{"compound": "NbAl", "space_group": "Cmmm", "system": "(010) surface, 12.9 Å film", "method": "GGA-PBEsol", "E_vac − E_F [eV]": 4.19}
{"compound": "zinc blende GaBi", "method": "GGA-PBE", "density of states within about 0.4 eV of the Fermi energy [states/eV per atom]": 0.127}
{"compound": "CdZn₂SSe₂", "space_group": "No. 8", "system": "(010) surface plane, 6.1 Å film", "method": "HSE06@PBE", "electron affinity [eV]": 3.71}
{"compound": "CdCr2S4", "space_group": "I41/amd", "method": "optB88-vdW", "largest on-site spin moment [Bohr magnetons]": 3.061, "measured": "CdCr2S4 (normal cubic spinel, Fd-3m): ordered moment 3 μB (single crystal, for Cr, 2 K, SQUID magnetometry)"}
{"compound": "VNbCN", "space_group": "No. 156", "system": "under -1.5% of biaxial strain in the (0001) plane", "method": "WC", "density of states within about 0.4 eV of the Fermi energy [states/eV per atom]": 0.466}
{"compound": "GaAl4Sb5", "space_group": "R3m", "system": "(11-20) surface, 4.4 Å film", "method": "LDA", "ionization potential (IP) [eV]": 5.13}
{"compound": "In₂CTe", "space_group": "No. 160", "system": "(112̄0) surface plane, 7.9 Å film", "method": "PET-MAD-S 1.6 (machine-learned potential)", "surface energy γ [J/m²]": 0.55}
{"compound": "KY₂AgO₄", "space_group": "No. 12", "method": "GGA-PBEsol", "computed min. direct gap [eV]": 2.480}
{"compound": "zinc blende AlP", "system": "(110) surface plane, 5.8 Å film", "method": "HSE", "computed min. direct gap [eV]": 1.239, "measured": "bulk AlP (F-43m): smallest direct gap 3.62 eV (experimental value from Madelung's handbook)"}
{"compound": "Pb", "space_group": "No. 225", "system": "(001) surface plane, 9.8 Å film", "method": "PW91", "E_vac − E_F [eV]": 4.05, "measured": "Pb (Fm-3m): work function 4.25 eV"}
{"compound": "Fe3Pd", "space_group": "Cmmm", "system": "(010) surface, 4.2 Å film", "method": "WC", "remark": "doubtful: it includes the strain energy of another functional's geometry", "surface energy γ [J/m²]": 2.33}
{"compound": "NbNiSi", "space_group": "No. 216", "system": "(110) surface plane, 10.0 Å film", "method": "GGA-PBEsol", "computed electronic band gap [eV]": 0.00}
{"compound": "In₂GaAsP₂", "space_group": "No. 99", "method": "r²SCAN", "density of states within about 0.4 eV of the Fermi energy [states/eV per atom]": 0.344}
{"compound": "Ni₆CuAu₅", "space_group": "No. 25", "method": "GGA-PBEsol", "remark": "doubtful", "spin polarization ratio near the Fermi energy [%]": -29.02}
{"compound": "wurtzite SiC", "system": "(101̄0) surface plane, 13.3 Å film, hydrogen-capped", "method": "rev-vdW-DF2", "electron affinity [eV]": 2.39}
{"compound": "ZrSnSe₄", "space_group": "No. 10", "system": "2D slab, 1 layer", "method": "LDA", "E_vac − E_F [eV]": 5.98}